hexagonal SrMgAl₄ in No. 191; PET-MAD-S 1.6 (machine-learned potential); lowest zone-center optical phonon frequency (negative if imaginary): 103.1 cm^-1
rhombohedral La₂Rh₃Ge in No. 166, -4.5% biaxial strain in the (0001) plane, other dimensions held; r2SCAN; density of states N(E) averaged over approximately EF ± 0.2 eV: 0.476 states/eV per atom; strain energy per atom: 74.36 meV per atom; ⟨σ∥⟩ (tension positive): -15.70 GPa
hexagonal VSe₂ in No. 194, on the lattice of VS2; r²SCAN+D3(BJ); net magnetic moment μ: 0.31 μ_B/atom
orthorhombic SbF₃ in No. 40; rVV10; volume: 15.8 Å^3/atom [measured: volume = 16.76 Å³/atom (diffraction)]
orthorhombic MgRuGa in No. 47, +2.4% biaxial strain in the (100) plane; HSE06; volume: 18.5 Å^3/atom
monoclinic Mg₄Pd₃AuAl₂ in No. 5; WC (remark: doubtful: it includes the strain energy of another functional's geometry); enthalpy of formation: -0.61 eV/atom
SrMgLa2 in Pmm2, on the lattice of CaMgLa2; HSE06; theoretical band-gap energy: 0.00 eV
β-Si₃N₄; r2SCAN; lowest zone-center optical phonon frequency (negative if imaginary): 185.0 cm^-1; isotropic average of the lattice thermal conductivity tensor at 300 K: 196.4 W/m·K; κph(300 K) perpendicular to the c axis: 134.3 W/m·K; c-axis phonon thermal conductivity κph at T = 300 K: 320.5 W/m·K; direction-averaged lattice contribution to the thermal conductivity at 300 K with every element isotopically pure: 206.7 W/m·K [measured: thermal conductivity = 20 W/(m K) (ceramic, 298 K, hot-pressed 1900 °C, 4 wt% Y2O3 additive), thermal conductivity = 69 W/(m K) (in the basal plane, 300 K), thermal conductivity = 180 W/(m K) (β, along c, individual grain in sintered ceramic, thermoreflectance microscopy)]